First-principles data

| formula | symmetry | system | method | result | lab value |
|---|---|---|---|---|---|
| VFeP | F$\bar{4}$3m | - | PBE, averaged at 300 K | mean hole effective mass m$_{h}$* 1.09 m_0 | - |
| AuI | I41/amd | - | r2SCAN+D4 | D$_{calc}$ 7.64 g/cm3; formation energy ΔE$_{cp}$ relative to the most competing phases 38 meV atom⁻¹ | AuI (P42/ncm): density = 8.25 g/cm³ (293 K, pycnometry) |
| InHf$_{2}$N$_{3}$ | R$\bar{3}$m | - | r2SCAN+rVV10 | minimum plasma energy over polarizations 1.32 eV; flat-surface solar absorptance 64 %; LSPR quality factor −ε′/ε″ (λ = 633 nm) 0.00; optical reflectivity at a wavelength of 633 nm 36 % | - |
| ZrCuSn | P6$_{3}$mc | - | r2SCAN | formation enthalpy -0.42 eV per atom | - |
| GeBr$_{2}$ (germanium(II) bromide) | P$\bar{3}$m1 | - | r2SCAN+rVV10 | D$_{calc}$ 4.43 g/cm3; cohesive energy E$_{c}$ 2.89 eV per atom | - |
| LaBeSi | P6$_{3}$/mmc | - | PBE | formation enthalpy -0.56 eV per atom | - |
| Nd4N3H | Pm-3m | - | a learned potential, quasi-harmonic to first order, on a structure that the potential relaxed and DFT didn't | MLIP-predicted c-axis CTE at 300 K 9.5 ppm/°C | - |
| BaZr$_{2}$S$_{3}$ | P$\bar{3}$m1 | - | r2SCAN+rVV10 | D$_{calc}$ 5.41 g/cm3; formation energy ΔE$_{cp}$ relative to the most competing phases 235 meV atom⁻¹; cohesive energy E$_{c}$ 5.76 eV per atom; total DOS at the Fermi energy 0.50 per eV per atom | - |
| K$_{2}$SnSi$_{2}$O$_{7}$ | R$\bar{3}$ | - | r2SCAN, of the electrons alone, at long wavelengths | birefringence magnitude 0.004; RI 1.666 | - |
| MoGeAs | C2/m | - | r2SCAN+rVV10 | net magnetic moment μ 0.00 Bohr magnetons per atom | - |
| K2NiF4-type dicalcium germanate | - | - | r2SCAN | volume 11.6 A^3/atom | Ca2GeO4 (Pnma): volume = 14.46 Å³/atom (295 K, diffraction) |
| MgNb$_{2}$O$_{6}$ (magnesium metaniobate) | R3 | - | r2SCAN | volume 12.2 A^3/atom | MgNb2O6 (Pbcn): volume = 11.31 Å³/atom (diffraction) |
| VSbO4 | P21/m | gap: G0W0 | the Bethe-Salpeter equation (on r2SCAN's bands, from G0W0's gap) | computed optical gap (first bright exciton, based on the G₀W₀ band gap) 3.38 eV | - |
| W$_{2}$ReOs$_{4}$BeB$_{2}$ | P2/m | - | r2SCAN | volume 12.1 A^3/atom | - |
| Na2O2 | I41/a | - | r2SCAN+rVV10 | net magnetic moment μ 0.00 Bohr magnetons per atom | - |
| Rb$_{3}$Mg$_{2}$Cl$_{7}$ | I4/mmm | - | r2SCAN+rVV10 | D$_{calc}$ 2.87 g/cm3; formation energy ΔE$_{cp}$ relative to the most competing phases -1 meV atom⁻¹; cohesive energy E$_{c}$ 3.59 eV per atom | - |
| KN$_{3}$ (potassium azide) | C2/m | - | r2SCAN | net magnetic moment μ 0.00 Bohr magnetons per atom | - |
| TiIrGa | P6$_{3}$/mmc | - | r2SCAN+rVV10 | maximum atomic magnetic moment μ$_{max}$ 0.31 Bohr magnetons; μ_0M_s 0.00 T; modulus of the electron spin polarization P(E$_{F}$) 0.0 %; energy change from FM to the most stable non-FM ordering -5 meV per magnetic atom | - |
| LiGeBr3 | R-3 | - | HSE06 | computed E$_{g}$^dir 3.82 eV | - |
| PbBi$_{2}$O$_{4}$ | Cmc2$_{1}$ | - | PBE | volume 20.8 A^3/atom | - |
| Ti$_{2}$BeAlB | Pmma | - | r2SCAN | volume 12.2 A^3/atom | - |
| Ca2Au2SiAs | P-6m2 | - | r2SCAN+rVV10 | volume 21.9 A^3/atom | - |
| ThCr2Si2-type SrPd$_{2}$Sb$_{2}$ | I4/mmm | - | r2SCAN, for the best-conducting or the mean polarisation | lowest plasmon energy (best-conducting or mean polarization) 12.00 eV | - |
| Sr$_{2}$ScTaO$_{6}$ | C2/m | - | r2SCAN | volume 13.1 A^3/atom | - |